HSEsol gives γ-TiAl (P4/mmm) a volume of 15.7 Å³/atom.
DFT (LDA) predicts that ZnS (P3m1) (biaxially strained by -1.5% in the (10-10) plane) has a volume of 18.4 Å³/atom. Experiment gives unstrained ZnS (16-layer polytype, P63mc) a volume of 19.78 Å³/atom (diffraction).
DFT (PBEsol) gives ordered In₀.₅Al₀.₅P₀.₅Sb₀.₅ (Pmm2) (biaxially strained by -3% in the (001) plane) a volume of 26.1 Å³/atom.
LAK predicts that ordered CdS₀.₂Te₀.₈ (I-4m2) has a volume of 35.0 Å³/atom.
PET-OMAD-S (machine-learned potential) predicts that K₂ZnGeCl₆ (R3) (biaxially strained by +1.5% in the (10-10) plane) has a volume of 31.1 Å³/atom.
DFT (PBEsol) gives W₂V₂CN₃ (Cmmm) a volume of 9.4 Å³/atom.
DFT (PBEsol) gives WMoRhPt (Pmmm) a volume of 14.7 Å³/atom.
PET-OMat-S (machine-learned potential) predicts that ZrSn₃S₇Se (R3m) has a volume of 24.8 Å³/atom.
r2SCAN+rVV10 predicts that LaAlTa2O8 (P2/m) has a volume of 12.2 Å³/atom.
r2SCAN+rVV10+SOC gives ordered Ga₁.₅Al₀.₅NP (Amm2) a volume of 15.2 Å³/atom.
PET-OMat-S (machine-learned potential) gives B5N2As3 (R3m) (at 3 GPa) a volume of 10.6 Å³/atom.
DFT (PBEsol) gives Cd₂SnTe₂Se₂ (P2) (under 6 GPa) a volume of 27.0 Å³/atom.
DFT (PBEsol) gives ZrGeO₄ (Cmmm) (biaxially strained by +1.6% in the (010) plane) a volume of 11.4 Å³/atom. When unstrained ZrGeO4 (I41/a) is measured, the volume is 10.41 Å³/atom (diffraction).
hybrid DFT (HSE06) predicts that AgHg₂GaSe₂S₂ (Cm) has a volume of 25.9 Å³/atom.
r2SCAN-L gives Ga₂Se₂Te (I4₁md) (-0.5% strain applied along the [001] axis) a volume of 28.9 Å³/atom. Experimentally, unstrained Ga2Se2Te (I41md) has a volume of 28.26 Å³/atom (diffraction).
hybrid DFT (HSE06) gives WTiRu₆ (P-6m2) a volume of 13.8 Å³/atom.
AM05 gives Na₂TlPSe₄ (I-42m) a volume of 28.7 Å³/atom.
PET-OMat-S (machine-learned potential) predicts that IrAgCu₂Al₄ (P3m1) has a volume of 15.3 Å³/atom.
DFT (r2SCAN) predicts that MgCu3B (P63/mmc) has a volume of 11.9 Å³/atom.
DFT (PBEsol) gives L21 MnCo₂Si a volume of 10.7 Å³/atom. When it is measured, the volume is 11.09 Å³/atom (diffraction).
vdW-DF-cx predicts that ordered Mg₀.₅Zn₀.₅O (P-3m1) (under 10 GPa) has a volume of 9.2 Å³/atom.
r2SCAN+D3(BJ) gives AgSe₂O₅ (C2/c) a volume of 15.1 Å³/atom.
DFT (PBEsol) gives InGa₂N₃ (Imm2) (biaxially strained by +1% in the (100) plane) a volume of 12.8 Å³/atom.
DFT (PBEsol) predicts that ordered Zr₀.₂₅Ti₀.₇₅ (Cmcm) has a volume of 18.2 Å³/atom.